Within HSE06, CdZn4S4Se (space group R3m) is found to have a theoretical minimum direct band gap of 1.805 eV.
Ga2SbS4 (space group I4/m) was studied in MACE-MPA-0 (machine-learned potential), where its ΔEf equals -0.5 eV atom⁻¹.
Within r2SCAN, AcLuSe3 (space group Cmcm) is found to have an atomic volume of 28 Å^3/atom.
Within r2SCAN+SOC, CsInS2 (space group C2/c) is found to have a ΔEf of -1.2 eV atom⁻¹.
Within DSH, AgSbS2 (space group Pnma) is found to have a theoretical minimum direct band gap of 2.175 eV. Experimentally, AgSbS2 (miargyrite, monoclinic, Cc) has a band gap of 1.72 eV (powder, diffuse reflectance spectroscopy).
Cd2ZrO4 (space group Pbam) was studied in SevenNet-l3i5 (machine-learned potential), where its atomic volume equals 14 Å^3/atom.
Within r2SCAN, ScAuOSe (space group Cmme) is found to have a mh* (harmonic average over directions) of 0.258 m_e.
CuZnHgBSe4 (space group I-4) was studied in PBEsol, where its lowest zone-centre optic mode frequency (negative when imaginary) equals 39.72 1/cm.